Calculated properties

Task: estimate the GGA-PBEsol result for Cs2HgSe (Pm-3m).
Answer: atomic volume 39.9 Å^3/atom

Q: What does GGA-PBEsol give for NbTi2Al6 (C222)?
A: The atomic volume is 16.5 Å^3/atom.

Q: What does GGA-PBE give for W6ZnSiSe6 (P-6)?
A: The atomic volume is 19.5 Å^3/atom.

Q: What does PET-OMat-S (machine-learned potential) give for InGaSb2 (P3m1)?
A: The atomic volume is 33.4 Å^3/atom.

Task: estimate the LDA result for InBN2 (C2/m).
Answer: atomic volume 10.8 Å^3/atom

Q: What does CHGNet 0.3.0 (machine-learned potential) give for SnGeSi2O8 (Immm) (+1% axial strain in the [100] direction)?
A: The atomic volume is 9.5 Å^3/atom.

Q: What does CHGNet 0.3.0 (machine-learned potential) give for AlBi2FeO6 (R3) (at 20 GPa)?
A: The atomic volume is 10.7 Å^3/atom.

Task: estimate the PET-OMAD-S (machine-learned potential) result for Sn4C3Ge (Amm2).
Answer: atomic volume 18.7 Å^3/atom

Task: estimate the GGA-PBE result for MgSnSeTe (P4/mmm) (-0.75% axial strain in the [110] direction).
Answer: atomic volume 27.1 Å^3/atom

Q: What does MACE-MPA-0 (machine-learned potential) give for Ti5CN4 (C2/m)?
A: The atomic volume is 9.6 Å^3/atom.

Task: estimate the PET-OMat-S (machine-learned potential) result for BeCo3O4 (I-42m) (remark: not the ground state).
Answer: atomic volume 10.7 Å^3/atom

Q: What does r2SCAN+D3(BJ)-ATM give for Ag3In4 (I4/mmm)?
A: The atomic volume is 21.6 Å^3/atom.

Q: What does vdW-DF-cx give for TaMo3S8 (P-6m2)?
A: The atomic volume is 17.9 Å^3/atom.

Q: What does SevenNet-0+D3(BJ) (machine-learned potential) give for CaCdAsCl (Pmm2) (at 1 GPa)?
A: The atomic volume is 24.2 Å^3/atom.

Q: What does rev-vdW-DF2 give for boron monoarsenide (BAs) (P63/mmc) (ε_biax = +1.5% in the (0001) plane)?
A: The atomic volume is 18.8 Å^3/atom.
In experiments on unstrained BAs (F-43m), the volume is 13.63 Å³/atom (diffraction).

Task: estimate the EAM (force field) result for CoPd3 (P4/mmm) (at 4 GPa).
Answer: atomic volume 13.8 Å^3/atom

Task: estimate the MACE-MPA-0 (machine-learned potential) result for thortveitite-type dicalcium diarsenate.
Answer: atomic volume 15.0 Å^3/atom

Task: estimate the MACE-MPA-0 (machine-learned potential) result for C14 HfAl2 (P63/mmc) (+2% biaxial strain in the (0001) plane).
Answer: atomic volume 17.8 Å^3/atom

Q: What does PET-OMAD-S (machine-learned potential) give for LiAs (P4/mmm)?
A: The atomic volume is 15.7 Å^3/atom.
When LiAs (P21/c) is measured, the volume is 18.01 Å³/atom (diffraction).

Q: What does GGA-PBE give for hexagonal barium metatitanate (P63/mmc) (-1% axial strain in the [0001] direction)?
A: The atomic volume is 13.4 Å^3/atom.
Measurements on unstrained BaTiO3 (P63/mmc) find a volume of 13.21 Å³/atom (296 K, diffraction).

Task: estimate the MACE-MPA-0 (machine-learned potential) result for Fe9PtSn2 (Cmmm) (+2.4% axial strain in the [100] direction).
Answer: atomic volume 13.8 Å^3/atom

Task: estimate the WC result for titanium (Ti) (P6/mmm).
Answer: atomic volume 16.5 Å^3/atom
In experiments on Ti (P63/mmc), the volume is 17.66 Å³/atom (diffraction).

Task: estimate the GGA-PBEsol result for Cr2AgTe4 (Fd-3m) (ε_biax = +1% in the (001) plane).
Answer: atomic volume 25.8 Å^3/atom
Measurements on unstrained Cr2AgTe4 (Fd-3m) find a volume of 26.25 Å³/atom (diffraction).

Q: What does GGA-PBEsol give for SnGe2Se2Te (P-3m1)?
A: The atomic volume is 24.5 Å^3/atom.